{"compound": "ZrCo₄Al", "space_group": "F4̄3m, no. 216", "method": "r2SCAN", "V/N [Å3/atom]": 13.0}
{"compound": "GaAsSe", "space_group": "Pnma, no. 62", "method": "vdW-DF3-opt2", "V/N [Å3/atom]": 24.4}
{"compound": "Lu2Pd2Sn", "space_group": "P4/mbm", "method": "r2SCAN", "V/N [Å3/atom]": 20.8}
{"compound": "Pd(AsF₆)₂", "space_group": "P1̄, no. 2", "method": "r2SCAN+rVV10", "V/N [Å3/atom]": 12.2}
{"compound": "NASICON-type AgZr₂(PO₄)₃", "method": "r2SCAN+rVV10", "V/N [Å3/atom]": 14.3}
{"compound": "CdIn2GeP4", "space_group": "I-42m", "method": "HSE06+D3", "V/N [Å3/atom]": 23.2}
{"compound": "perovskite YTiO₃", "space_group": "Pnma, no. 62", "experimental value": "volume 11.55 Å³/atom (293 K, diffraction)", "method": "r2SCAN", "V/N [Å3/atom]": 11.5}
{"compound": "Zr₂Ni₂GaSb", "space_group": "R3m, no. 160", "method": "r2SCAN+rVV10", "V/N [Å3/atom]": 17.8}
{"compound": "MgAu₂O₄", "space_group": "I4₁/amd, no. 141", "method": "r2SCAN+U+rVV10", "V/N [Å3/atom]": 14.1}
{"compound": "Cs₂TeSe₂", "space_group": "Cmc2₁, no. 36", "method": "r2SCAN+rVV10", "V/N [Å3/atom]": 38.5}
{"compound": "Lu₇InTa₈O₃₂", "space_group": "C2, no. 5", "method": "r2SCANh", "V/N [Å3/atom]": 12.2}
{"compound": "Rh₇In", "space_group": "Fm3̄m, no. 225", "method": "r2SCAN", "V/N [Å3/atom]": 14.3}
{"compound": "TmFe₄Si₂", "space_group": "Pnnm, no. 58", "method": "r2SCAN", "V/N [Å3/atom]": 13.9}
{"compound": "AgSbTe", "space_group": "Pnma, no. 62", "method": "r2SCAN", "V/N [Å3/atom]": 33.4}
{"compound": "Ag₈CoSn₃Te₄S₈", "space_group": "Fmm2, no. 42", "method": "r2SCAN+rVV10", "V/N [Å3/atom]": 25.7}
{"compound": "Mn₂VO₅", "space_group": "Pnma, no. 62", "method": "r2SCAN+U", "V/N [Å3/atom]": 12.3}